Compound & Symmetry & System & experiment & Method & Remark & Result \\
\hline
CdCuO$_{3}$Sn & Pmm2 & - & - & PBEsol & - & volume 17.3 Å³/atom \\
AsBrNi$_{2}$ & P-6m2 & pressure: 10 GPa & - & r2SCAN & doubtful: it relaxed to a cell whose proportions differ from the given one's by over 8% & volume 14.9 Å³/atom \\
AuScZn$_{2}$ & Fm-3m & - & - & r2SCAN & - & volume 16.2 Å³/atom \\
Ba$_{2}$O$_{6}$PbTi & Amm2 & uniaxial [100] strain of -4.5%, laterally clamped & - & HSE06 & - & calculated smallest direct gap 3.284 eV \\
ZnPdO2 & Pmna & - & - & PBE & - & longest distance from Zn to its first shell of neighbours 2.041 Å \\
RuPd2Co3Si3 & Amm2 & - & - & r2SCAN & - & density 8.534 g/cm³; mean distance to the nearest neighbour 2.336 Å; lattice constant a 3.665 Å; lattice constant b 10.05 Å; lattice constant c 6.073 Å; mean distance from the Co site to its 12 nearest neighbours 2.584 Å \\
Ga$_{2}$GeMgN$_{4}$ & I-4 & ε$_{biax}$ = -0.75% in the (001) plane & - & PET-OMat-S (machine-learned potential) & - & energy relative to the unstrained cell 0.996 meV/atom; mean in-plane stress, positive in tension -1.826 GPa \\
Li$_{7}$O$_{6}$Ta & R3 & uniaxial strain ∥ [1-100]: -1.5% & - & HSE06@PBE & - & calculated band gap 6.39 eV \\
CuHgO$_{2}$ & P3m1 & - & - & MACE-MPA-0 (machine-learned potential) & - & elastic constant C11 82.59 GPa; elastic constant C12 81.56 GPa; elastic constant C13 59.95 GPa; elastic constant C33 171.0 GPa; elastic constant C44 -68.15 GPa \\
MoS$_{6}$Sn$_{2}$ & C2/m & uniaxial strain ∥ [100]: -2% & - & rev-vdW-DF2 & - & volume 21.3 Å³/atom \\
monoclinic Fe$_{3}$Se$_{4}$ & - & ferromagnetic configuration & Fe3Se4 (C2/m): formation enthalpy = -235 kJ/mol (give or take 0.044, at 298 K) & r2SCAN & doubtful: it includes the strain energy of another functional's geometry & formation energy -0.21 eV/atom \\
Al$_{2}$Ga$_{2}$LuO$_{12}$Sc$_{3}$ & R3 & uniaxial strain ∥ [0001]: +2.4% & - & revTPSS & doubtful: it includes the strain energy of another functional's geometry & energy relative to the unstrained cell 7.937 meV/atom \\
LaAlO3 & Imma & - & - & PBE & - & energy relative to the R-3c structure -0.02 meV/atom \\
GeO$_{8}$SiSn$_{2}$ & Cmm2 & - & - & r2SCAN & without LO-TO splitting & highest zone-center phonon frequency 843 cm-1 \\
MoNbO$_{5}$ & Amm2 & - & - & rev-vdW-DF2 & - & density of states within about 0.2 eV of the Fermi level 0.305 states/eV per atom; spin polarisation near the Fermi level -0.18 %; largest spin moment on one atom 0.423 μB \\
Al$_{2}$LaLuO$_{6}$ & Fm-3m & - & - & PBE & doubtful: it includes the strain energy of another functional's geometry & formation energy -3.13 eV/atom \\
Al$_{3}$As$_{2}$In$_{3}$Sb$_{4}$ & Cm & uniaxial strain ∥ [001]: +0.75% & - & PBE & - & volume 31.0 Å³/atom \\
GaInS$_{2}$ & - & free-standing 2D crystal & - & HSE06@PBE & - & calculated band gap 2.73 eV \\
Ag$_{6}$InZn & P4/mmm & - & - & PBEsol & doubtful: the k-mesh, or the interpolation on it, may be too coarse & density of states within about 0.2 eV of the Fermi level 0.302 states/eV per atom \\
IrRhCu6 & P-6m2 & - & - & LDA & - & volume 11.7 Å³/atom \\
α-Ga$_{2}$O$_{3}$ & R-3c & ε$_{biax}$ = -0.5% in the (11-20) plane & unstrained Ga2O3 (α, corundum, R-3c): band gap = 5.1 eV & HSE06@PBE & - & calculated band gap 4.03 eV \\
Ce$_{2}$O$_{6}$PbSr & R3 & ε$_{biax}$ = -3% in the (11-20) plane & - & PBEsol & - & lattice constant c 14.57 Å; density 7.151 g/cm³; mean distance to the nearest neighbour 2.260 Å; shortest distance from Ce to its first shell of neighbours 2.175 Å; longest distance from Ce to its first shell of neighbours 2.284 Å; strain normal to the (11-20) plane 2.803 % \\
In6PAs5 & Pm & - & - & r2SCAN & - & formation energy -0.39 eV/atom \\
SiZr & F-43m & - & SiZr (FeB type, Pnma): density = 5.65 g/cm³ (x-ray) & PBEsol & - & density 3.642 g/cm³; mean distance to the nearest neighbour 2.604 Å; lattice constant a 6.015 Å; shortest distance from Zr to another atom 2.604 Å \\